Calculations on cubic perovskite strontium hafnate with B3LYP yield a theoretical VBM–CBM gap of 5.73 eV. Measurements on it find a band gap of 6.1 eV (cubic perovskite).
Calculations on AuInNI (space group #160) (at the lattice parameters of AuGaNI) with LDA (remark: doubtful: it relaxed to a cell whose proportions differ from the given one's by over 8%) yield a theoretical VBM–CBM gap of 0.00 eV.
Calculations on ordered Cd$_{0.5}$Zn$_{0.5}$Te (space group #156) (+3% biaxial (0001) strain at constant perpendicular cell length) with LDA yield a theoretical VBM–CBM gap of 0.62 eV.
With B3LYP, we obtain for zinc-blende ZnSe (space group F-43m) a theoretical VBM–CBM gap of 2.63 eV. Experiment gives ZnSe (F-43m) a band gap of 2.58 eV (sphalerite, at Γ).
Calculations on Re$_{3}$V$_{3}$Pt$_{2}$ (space group #187) (at the lattice parameters of Re$_{3}$Mn$_{3}$Pt$_{2}$) with revTPSS yield a theoretical VBM–CBM gap of 0.00 eV.
With HSE06@PBE, we obtain for ordered AlSb$_{0.25}$As$_{0.75}$ (space group #215) (+1.5% equibiaxial strain in (001)) a theoretical VBM–CBM gap of 1.24 eV.
With PBEsol, we obtain for Ti$_{2}$CN (space group #25) (uniaxial strain ∥ [010]: +1.6%, transverse dimensions constant) a theoretical VBM–CBM gap of 0.00 eV.
With WC, we obtain for gallium tantalate (GaTaO$_{4}$) (space group #152) a theoretical VBM–CBM gap of 4.74 eV. In experiments on GaTaO4 (P2/c), the band gap is 4.61 eV (powder, diffuse reflectance).